DFT results

When Ti2PtPdGa2 in P-6m2 is calculated with rSCAN (remark: doubtful: it includes the strain energy of another functional's geometry), the formation energy per atom is -0.79 eV atom⁻¹. We ran DFT-r2SCAN on Ba2IrCuAl4 in Amm2, #38 ((100) biaxial strain, ε = +2.4%) and found that its longest Ir bond length in the first coordination shell is 2.555 Å and its lattice strain perpendicular to the (100) planes is -1.389 %. When Pb3Sc2O6 in I4/mmm, #139 is calculated with WC, the formation energy per atom is -2.20 eV atom⁻¹. We ran r²SCAN-L on scandium disilicide in Cmcm, #63 and found that its V/N is 16.9 Å^3/atom. Measurements on ScSi2 (P6/mmm) find a volume of 15.02 Å³/atom (diffraction).